Computed values

Task: estimate the PBEsol+D3(BJ) result for the (100) surface plane of SrAgGe3 [I4mm] (film 4.5 angstroms in thickness).
Answer: vacuum work function 4.16 eV

Task: estimate the DFT-r2SCAN result for the (100) surface plane of CaPdPtGe2 [I-4m2] (film 8.6 angstroms in thickness).
Answer: mean nearest-neighbour (NN) spacing 2.571 Å, film thickness t from the outermost nuclear positions 6.868 Å and minimum interatomic distance 2.425 Å

Q: What does DFT-r2SCAN give for Ba3Sr2Pd [Immm]?
A: The volume is 53.5 Å³/atom.

Task: estimate the DFT-HSE06 result for the (100) surface plane of Zr2IrPtSi2 [Pmn21] (film 3.9 angstroms in thickness).
Answer: vacuum work function 4.22 eV

Q: What does DFT (LDA) give for the (110) surface of CaMgGa2 [Fm-3m] (9.8 Å film) (remark: doubtful)?
A: The vacuum work function is 3.04 eV.

Q: What does r2SCAN+D3(BJ)-ATM give for a two-dimensional structure of Ta2CS2?
A: The electronic density of states near the Fermi level (within about 0.4 eV) is 0.253 states/eV per atom.

Task: estimate the AM05 result for a neutral Te antisite on the Se site (site 1 of 2) in Zn6S2Se3Te [P-4m2] (24-atom supercell, referenced to the pure elements) (remark: doubtful: it includes the strain energy of another functional's geometry).
Answer: formation energy E_f 0.83 eV

Task: estimate the SG4 result for La2ZrScBiSb [Imm2].
Answer: electronic density of states near the Fermi level (within about 0.4 eV) 1.342 states/eV per atom and E_mix (ref. La2Sc2BiSb and La2Zr2BiSb, both I4mm) 28.62 meV atom⁻¹

Q: What does DFT-HSE06 give for SrNi4Sn2 [I4/mcm]?
A: The calculated energy band gap is 0.00 eV.

Task: estimate the r2SCAN+rVV10 result for the (001) surface plane of V3WCr [C2/m] (film 5.8 angstroms in thickness).
Answer: electronic density of states near the Fermi level (within about 0.2 eV) 1.096 states/eV per atom

Q: What does WC give for C replacing N (site 7 of 8) in ZrTa4Nb3N8 [P3m1] (4.17% C-doped)?
A: The electronic density of states near the Fermi level (within about 0.4 eV) is 0.279 states/eV per atom.

Task: estimate the DFT (LDA) result for the (11-20) surface plane of Zr3N2 [R3m] (film 9.6 angstroms in thickness) (remark: doubtful: it includes the strain energy of another functional's geometry).
Answer: surface energy 2.45 J/m²

Q: What does MACE-MPA-0 (machine-learned potential) give for a neutral C interstitial defect in CoNi7 [P-6m2] (24-atom host supercell, Ni-rich regime)?
A: The formation energy E_f is 0.65 eV.

Q: What does DFT-r2SCAN give for TiNi5 [Cmmm]?
A: The electronic density of states near the Fermi level (within about 0.4 eV) is 1.049 states/eV per atom, the G_Hill is 89.30 GPa, the isotropic Young's modulus in the Voigt–Reuss–Hill (VRH) scheme is 235.6 GPa, the ν_VRH is 0.319, the longitudinal wave velocity of the polycrystalline aggregate is 6.273 km/s and the speed of sound (shear waves, polycrystal) is 3.235 km/s.

Q: What does DFT-HSE06 give for the (100) surface plane of InAl5As6 [C2] (film 6.1 angstroms in thickness)?
A: The ionization energy is 5.86 eV.

Q: What does DFT-PBEsol give for the (110) surface of CaAg2TeSe4 [Imma] (11.3 Å film)?
A: The calculated energy band gap is 0.00 eV.

Task: estimate the DFT-HSE06 result for a neutral Ge vacancy (10-fold site) in ordered Ta5Ge2.5Si0.5 [F222] (supercell of 32 atoms).
Answer: electronic density of states near the Fermi level (within about 0.4 eV) 0.250 states/eV per atom

Task: estimate the rev-vdW-DF2 result for a neutral Sn antisite on the Ag site (site 2 of 2) in Ag2SnSb [P21/m] (supercell of 32 atoms).
Answer: electronic density of states near the Fermi level (within about 0.4 eV) 0.386 states/eV per atom

Q: What does DFT-HSE06 give for Pb2Sb2O4ICl [Amm2]?
A: The G_Hill is 19.65 GPa, the isotropic Young's modulus in the Voigt–Reuss–Hill (VRH) scheme is 49.39 GPa, the E_mix (ref. PbSbO2I and PbSbO2Cl, both Cmcm) is 13.83 meV atom⁻¹, the ν_VRH is 0.257, the longitudinal wave velocity of the polycrystalline aggregate is 2.940 km/s and the speed of sound (shear waves, polycrystal) is 1.682 km/s.

Q: What does TM give for the (100) surface of Ti2PdNi2 [P4/mbm] (13.5 Å film)?
A: The vacuum work function is 4.06 eV.

Task: estimate the DFT-PBEsol result for Cu2AlGaO4 [Imm2].
Answer: calculated energy band gap 1.46 eV
In the lab, CuAl0.5Ga0.5O2 (alloy, R-3m) shows a band gap of 2.84 eV (optical absorption).

Q: What does DFT-PBEsol give for SrNbO3 [I4/mcm]?
A: The volume is 12.9 Å³/atom.
Measurements on SrNbO3 (Pnma) find a volume of 13.07 Å³/atom (diffraction).

Task: estimate the DFT-HSE06 result for In replacing Ga in ZnGaAsS [R3m] (site fraction 1/13).
Answer: calculated widest DOS gap near the Fermi level EF 1.835 eV and calculated energy of the lowest unoccupied state relative to the highest occupied state 1.835 eV

Q: What does DFT-PBEsol give for a neutral I vacancy in a sheet of YInI6 (supercell of 32 atoms)?
A: The ionization energy is 4.99 eV.

Task: estimate the SCAN+rVV10 result for a neutral K interstitial in K2RuBr6 [Fm-3m] (36-atom cell).
Answer: electronic density of states near the Fermi level (within about 0.4 eV) 0.334 states/eV per atom, spin polarisation of the electronic states near the Fermi level -97.70 %, cell spin magnetic moment 7 Bohr magnetons and maximum local spin moment 1.348 Bohr magnetons

Q: What does DFT-PBEsol give for a neutral Ni vacancy in TaNi3 [P63/mmc] (supercell of 24 atoms)?
A: The electronic density of states near the Fermi level (within about 0.4 eV) is 0.567 states/eV per atom.

Q: What does DFT-r2SCAN give for Sr6MgAg [I4/mmm]?
A: The E_form is -0.04 eV/atom.

Q: What does DFT-r2SCAN give for A15 V3Ge [Pm-3n]?
A: The unit-cell edge length a is 4.736 Å.
In experiments on V3Ge (Pm-3n), a = 4.769 Å (beta-W type (A15), X-ray diffraction).

Task: estimate the DFT-PBEsol result for SmTlTe2 [R-3m].
Answer: volume 34.0 Å³/atom

Q: What does r2SCAN+rVV10 give for a neutral S vacancy (next to 2 Cr and 1 Ta) in Ta2CrS6 [C2/m] (supercell of 36 atoms)?
A: The electronic density of states near the Fermi level (within about 0.4 eV) is 0.223 states/eV per atom, the spin polarisation of the electronic states near the Fermi level is -16.96 %, the cell spin magnetic moment is 11.32 Bohr magnetons and the maximum local spin moment is 3.026 Bohr magnetons.

Task: estimate the TM result for the (11-20) surface plane of CaRuGa2 [R-3m] (film 10.5 angstroms in thickness).
Answer: electronic density of states near the Fermi level (within about 0.2 eV) 0.524 states/eV per atom

Task: estimate the DFT-PBEsol result for BeGaSiN3 [Cc].
Answer: speed of sound (shear waves, polycrystal) 5.708 km/s and Debye characteristic temperature from elastic data 894.9 K